DFT results

| Formula | Symmetry | Case | measured | Theory | Remark | Result |
|---|---|---|---|---|---|---|
| monoclinic GaBr2I | C2/m | at 2 GPa | - | HLE16 | doubtful | hole eff. mass (directional harmonic avg.) 3.935 m_0 |
| willemite-type Zn2GeO4 | - | -1% uniaxial strain along [0001] | - | GGA-PBEsol | - | minimum optical phonon frequency ω_min at the Γ point (imaginary modes negative) 61.89 1/cm |
| cubic Sn12Cr | Im-3 | - | - | r²SCAN | - | magnetic moment 0.3 μB per atom |
| orthorhombic Ta2NaCsO6 | Amm2 | - | - | SevenNet-0 (machine-learned potential) | without LO-TO splitting | ω_max(Γ) 817 1/cm |
| orthorhombic Hg3Mg2S2Te3 | Imm2 | at 6 GPa | - | GAM | - | near-Fermi-level density of states (DOS, window half-width ≈ 0.2 eV) 0.295 states/eV per atom |
| NiZrGeAs | P4/nmm | - | - | DFT-LDA | - | magnetic moment 0.0 μB per atom |
| monoclinic GaFeInF6 | C2 | - | - | r²SCAN+rVV10 | - | largest local spin magnetic moment μ_spin 3.586 Bohr magnetons |
| monoclinic IrLa4SeS2 | P2/m | -2.4% uniaxial strain along [001] | - | r²SCAN | - | lattice parameter a 7.424 Å; lattice parameter b 4.194 Å; c lattice constant 7.295 Å; D_calc 6.913 g/cm3; nearest-neighbor distance averaged over all atoms 2.939 Å; shortest La nearest-neighbour distance 2.885 Å |
| rhombohedral HfPbO3 | R3c | - | HfPbO3 (perovskite, Pbam): band gap 3.4 eV (optical measurement) | r²SCAN | - | calculated bandgap 3.4 eV |
| orthorhombic Al4Ga4P5As3 | Pmm2 | at 8 GPa | - | PBE0 | doubtful | extinction coefficient κ (λ = 193 nm) 3.452 |
| tetragonal FeNaP | P4/nmm | - | - | GGA-PBEsol | - | elastic modulus C33 51.60 GPa; elastic modulus C44 33.30 GPa; isotropic Poisson ratio (VRH) 0.200; v_L (polycrystal) 5.428 km/s; shear sound speed (polycrystalline) 3.326 km/s; θ_D from elastic constants 435.6 K |
| hexagonal Al6CuPt | P-6m2 | - | - | PET-OMat-S (machine-learned potential) | - | cell volume per atom 16 Å³ per atom |
| tetragonal Co2Nb2SiGe | P-4m2 | +2.4% uniaxial strain along [001], other dimensions held | - | GGA-PBEsol | - | hole eff. mass (directional harmonic avg.) 0.569 m_0; E(ε) − E(0) 8.726 meV atom⁻¹; σ_uniaxial (tensile > 0) 7.781 GPa |
| Cu2B2SSe3 | P1 | - | - | HSE | - | energy relative to the C2 ordering with 50% unlike pairs 3.537 meV atom⁻¹ |
| orthorhombic Cu3AsSe4 | Fmm2 | - | - | GGA-PBEsol | - | cell volume per atom 21 Å³ per atom |
| monoclinic SiO2 | C2/m | - | SiO2 (amorphous): electron mass 0.5 m_e (film, tunnelling effective mass, thermally grown thin oxide, Fowler-Nordheim tunnelling) | r²SCAN | - | electron band mass 0.44 m_0 |
| monoclinic Cu2GeO3 | Cc | - | - | SevenNet-l3i5 (machine-learned potential) | doubtful: it relaxed to a cell whose proportions differ from the given one's by over 8% | minimum optical phonon frequency ω_min at the Γ point (imaginary modes negative) 41.66 1/cm |
| orthorhombic Au3AgPd2Cr2 | Fmmm | - | - | GGA-PBEsol | - | B_0 163 GPa |
| tetragonal PbZn4Cu5 | P4/mmm | - | - | GGA-PBEsol | - | minimum optical phonon frequency ω_min at the Γ point (imaginary modes negative) 34.76 1/cm |
| Fe4Sn5Si3 | C2 | - | - | r²SCAN | doubtful: it includes the strain energy of another functional's geometry | enthalpy of formation 0.3 eV per atom |
| tetragonal In3HgSr | I4mm | - | - | HSE | - | near-Fermi-level density of states (DOS, window half-width ≈ 0.2 eV) 0.239 states/eV per atom |
| cubic HgNi7 | Fm-3m | - | - | PBEsol+DMFT | - | largest paramagnetic-state d-shell local moment at long times 0.312 Bohr magnetons; maximum instantaneous local moment of a d shell 1.032 Bohr magnetons; quasi-particle mass in units of the bare band mass 2.370 |
| Sr3NiAs2O9 | P-3m1 | on the lattice of Sr3NiSb2O9 | - | r²SCAN | - | nearest-neighbor distance averaged over all atoms 2.066 Å; average As-site bond length (6 nearest neighbors) 1.929 Å |
| tetragonal BiCuSr | P4/nmm | - | - | PBEsol+D3(BJ) | - | cell volume per atom 25 Å³ per atom |